DFT results

Calculations on the Fe-Rh-Au-Ga compound FeRh4AuGa2 (P4/mmm, No. 123) with MGGAC yield a net magnetic moment μ of 0.63 μB per atom.
Experiment gives Mn2FeSn (alloy, P63/mmc) a saturation moment per atom of 1.045 μB (5 K, neutron powder diffraction). Calculations on the Mn-Fe-Sn compound Mn2FeSn (P4/mmm, No. 123) with LDA yield a net magnetic moment μ of 1.48 μB per atom.